DFT-r2SCAN predicts that Ni₂CoSi₆ [Immm] (at 2.5 GPa) has a cell volume per atom of 12.5 Å³ per atom. In the lab, unstrained LiTaO3 (R3c) shows a volume of 10.57 Å³/atom (293 K, diffraction). DFT (LDA) predicts that LiNbO3-type lithium tantalate (+2.4% biaxial strain in the (11-20) plane) has a cell volume per atom of 10.5 Å³ per atom.